Task: estimate the HSE06 hybrid DFT result for kotulskite (PdTe) (under uniaxial strain of +1.2% in the [1$\bar{1}$00] direction).
Answer: cell volume per atom 21.4 Å³/atom
In experiments on unstrained PdTe (P63/mmc), the volume is 21.17 Å³/atom (diffraction).

Q: What does MACE-MPA-0 (machine-learned potential) give for Ba$_2$AuP [R$\bar{3}$m]?
A: The cell volume per atom is 37.6 Å³/atom.

Task: estimate the PET-OMAD-S (machine-learned potential) result for RuRhPtAl$_3$ [Amm2] (+1.5% equibiaxial strain in (001)).
Answer: cell volume per atom 13.6 Å³/atom

Task: estimate the DFT-LDA result for PbSnSSe [R3m].
Answer: cell volume per atom 25.4 Å³/atom

Q: What does r2SCAN meta-GGA give for Hf2ZrPt [P4/mmm]?
A: The cell volume per atom is 20.2 Å³/atom.

Task: estimate the rVV10 result for TiPt2S2Se4 [P3m1].
Answer: cell volume per atom 21.4 Å³/atom

Task: estimate the MACE-MPA-0 (machine-learned potential) result for PtAuAg$_2$ [P4mm].
Answer: cell volume per atom 17.3 Å³/atom

Task: estimate the rev-vdW-DF2 result for Au3Sn2In [P-6m2].
Answer: cell volume per atom 22.9 Å³/atom

Task: estimate the GGA-PBEsol result for polar orthorhombic ZrO$_2$.
Answer: cell volume per atom 11.2 Å³/atom
When it is measured, the volume is 11.28 Å³/atom (diffraction).

Task: estimate the TM result for AlSnSeS [Ima2].
Answer: cell volume per atom 24.1 Å³/atom

Task: estimate the r2SCAN meta-GGA result for GeS$_2$ [P3$_1$21] (-1.5% equibiaxial strain in (0001)).
Answer: cell volume per atom 22.8 Å³/atom
Experiment gives unstrained GeS2 (I-42d) a volume of 22.88 Å³/atom (diffraction).

Q: What does r2SCAN-L give for Ti$_2$TaGe$_6$ [C222]?
A: The cell volume per atom is 16.0 Å³/atom.

Task: estimate the GGA-PBEsol result for SrO$_2$ [C2/c] (pressurized to 10 GPa).
Answer: cell volume per atom 12.5 Å³/atom
In the lab, SrO2 (I4/mmm) at ambient pressure shows a volume of 13.76 Å³/atom (diffraction).

Task: estimate the DFT-LDA result for AgGa2AsTe2 [I-4m2].
Answer: cell volume per atom 26.5 Å³/atom

Q: What does r2SCAN meta-GGA give for CaNi$_4$O$_8$ [R$\bar{3}$m] (under uniaxial strain of -1.5% in the [0001] direction)?
A: The cell volume per atom is 11.7 Å³/atom.

Task: estimate the SevenNet-0 (machine-learned potential) result for Fe$_3$Co$_4$Ga [P4/mmm].
Answer: cell volume per atom 11.6 Å³/atom

Task: estimate the HSE06 hybrid DFT result for RbSiH2 [C2].
Answer: cell volume per atom 24.7 Å³/atom

Task: estimate the MACE-MPA-0 (machine-learned potential) result for PbPdPt$_2$O$_6$ [Cmmm].
Answer: cell volume per atom 12.9 Å³/atom

Task: estimate the optPBE-vdW result for HfTa$_2$Nb$_3$C$_6$ [P4/mmm].
Answer: cell volume per atom 11.6 Å³/atom

Q: What does DFT-LDA give for YInF6 [Fm-3m]?
A: The cell volume per atom is 18.2 Å³/atom.

Task: estimate the r2SCAN meta-GGA result for GaAlS$_3$ [Cc] (under uniaxial strain of +1% in the [001] direction).
Answer: cell volume per atom 22.1 Å³/atom

Q: What does r2SCAN meta-GGA give for MgRuGa [Pmmm]?
A: The cell volume per atom is 18.1 Å³/atom.

Task: estimate the r2SCAN meta-GGA result for Y$_3$PSe$_2$ [C2/m].
Answer: cell volume per atom 23.6 Å³/atom

Task: estimate the r2SCAN meta-GGA result for InK2RbCl4 [#10] (+0.75% biaxial strain parallel to (001)).
Answer: cell volume per atom 32.9 Å³/atom